DFT results

[vdW-DF-C09] tetragonal InAs (P4/mmm, tetragonal) (remark: doubtful): mean density of states in a window of roughly ±0.2 eV centred on E_F = 0.446 states/eV per atom, ⟨v_F⟩ = 11.88 10⁵ m/s
[PET-OMat-S (machine-learned potential)] trigonal In2BN3 (P3m1, trigonal): formation energy per atom = 0.21 eV/atom
[PET-OMat-S (machine-learned potential)] Ta2NbP3 (P-62m): formation energy per atom = -0.35 eV/atom
[GLLB-SC] HfO2 (C2/m), +1.6% biaxial strain in the (100) plane: orientationally averaged effective hole mass (harmonic average) = 5.465 m_0
[PBE+SOC] cubic Eu3GaO (Pm-3m, cubic), ε_[111] = +3%, uniaxial: net magnetization = 4.24 μ_B/atom
[PBE] monoclinic Sc3InAlN5 (Cm, monoclinic), +2.4% isotropic strain within the (100) plane: orientationally averaged effective hole mass (harmonic average) = 0.605 m_0, total energy per atom referenced to zero strain = 15.34 meV per atom, direction-averaged in-plane stress σ_ip (positive for tension) = 8.816 GPa
[r2SCAN+SOC] rock-salt ScS (Fm-3m, cubic) (remark: without LO-TO splitting): highest optical phonon frequency at Γ = 316 cm^-1
[PBE] rhombohedral ordered Cd0.5Hg0.5S (R3m, rhombohedral): V/N = 26.7 Å³ per atom
[r2SCAN] orthorhombic H2MnFeO4 (Pmc2_1, orthorhombic), at 6 GPa: mean density of states in a window of roughly ±0.4 eV centred on E_F = 0.236 states/eV per atom, spin polarization P close to the Fermi level = -100 %, highest spin magnetic moment among all atomic sites = 3.968 μ_B
[PET-MAD-S 1.6 (machine-learned potential)] rhombohedral ordered Cd0.5Zn0.5Se (R3m, rhombohedral): V/N = 25.7 Å³ per atom
[PBE] CaRuO2S (P4/mmm): cell parameter a = 3.874 Å, c-axis length = 5.032 Å, calculated density = 4.513 g/cm^3, mean distance to the closest neighbouring atom = 2.213 Å
[WC] trigonal Mg2CdZnO4 (P3m1, trigonal), under biaxial strain of +2% in the (11-20) plane, other dimensions fixed: total energy per atom referenced to zero strain = 8.399 meV per atom, direction-averaged in-plane stress σ_ip (positive for tension) = 5.071 GPa
[r2SCAN+rVV10] cubic SrMnO3: bulk modulus = 204 GPa; vs experimental value: SrMnO3 (4-layer polytype, P63/mmc): bulk modulus 136 GPa (powder, compression in nitrogen medium to 40 GPa)
[PBE] B1 RbF, under biaxial strain of -3% in the (110) plane, other dimensions fixed: mean distance to the closest neighbouring atom = 2.785 Å, shortest bond length from Rb to its first coordination sphere = 2.785 Å, maximum first-shell bond length around rubidium = 2.829 Å
[MACE-MPA-0 (machine-learned potential)] tetragonal Ba3HfPb2O9 (P4/mmm, tetragonal): minimum optical phonon frequency ω_min at the Γ point (imaginary modes negative) = 49.47 cm^-1
[r2SCAN] monoclinic Na2InCrO4 (C2/m, monoclinic) (remark: doubtful: it includes the strain energy of another functional's geometry): formation energy per atom = -2.06 eV/atom
[SCAN] W2MoTe2SSe3, 2D sheet, biaxial strain ε_∥ = +1.5%: theoretical minimum direct band gap = 1.285 eV
[PBE] NbSe2, 2D sheet: electron work function = 5.53 eV
[r2SCAN+D3(BJ)] γ-InSe (R3m) (remark: doubtful: it includes the strain energy of another functional's geometry): formation energy per atom = -0.66 eV/atom; vs experimental value: formation enthalpy -118 kJ/mol, or -0.6115 eV/atom (rhombohedral, 298 K)
[PBEsol] trigonal ordered Ge0.5Si0.5O2 (P321, trigonal): theoretical VBM–CBM gap = 3.82 eV
[MACE-MPA-0 (machine-learned potential)] hexagonal HfSi2 (P6/mmm, hexagonal): relative total energy (Fddd phase taken as zero) = 314.6 meV per atom
[PBEsol] Cu2Sc2S3Se (C2): theoretical VBM–CBM gap = 1.10 eV
[PBEsol] orthorhombic ordered Hf0.25Zr0.75O2 (Amm2, orthorhombic), under biaxial strain of +1% in the (010) plane, other dimensions fixed: CBM effective mass = 0.81 m_0
[PBE+D3(BJ)] ScHS2 (Cmc21), +1% biaxial strain in the (010) plane: maximum first-shell bond length around sulfur = 2.606 Å, relative change in the (010) interplanar spacing = -1.295 %
[PBEsol] orthorhombic ordered CoP0.5As0.5 (Pmc2_1, orthorhombic), -2.4% isotropic strain within the (001) plane: maximum first-shell bond length around arsenic = 2.370 Å, relative change in the (001) interplanar spacing = 2.239 %
[PBEsol] monoclinic Sc5InN6 (C2/m, monoclinic): V/N = 11.4 Å³ per atom
[PBEsol] orthorhombic ZrNbMo2Si4 (Pmmm, orthorhombic): V/N = 15.3 Å³ per atom
[PBEsol] WC-type NbN (P-6m2, hexagonal), +1.5% isotropic strain within the (0001) plane (remark: without LO-TO splitting): highest optical phonon frequency at Γ = 530 cm^-1
[MACE-MPA-0 (machine-learned potential)] Ca3Ti2SnO9 (P4/mmm): minimum optical phonon frequency ω_min at the Γ point (imaginary modes negative) = -150.6 cm^-1
[vdW-DF-cx] CuInCr4S8 (F-43m): net magnetization = 0.85 μ_B/atom
[HSE06@PBE] 2H-AgInO2 (P63/mmc), -2% biaxial strain in the (0001) plane: theoretical VBM–CBM gap = 1.42 eV; vs experimental value: unstrained AgInO2 (3-layer polytype, R-3m): band gap 2.1 eV (powder, diffuse reflectance)
[PBEsol] K2NiF6 (Fm-3m) (remark: doubtful): orientationally averaged effective hole mass (harmonic average) = 6.957 m_0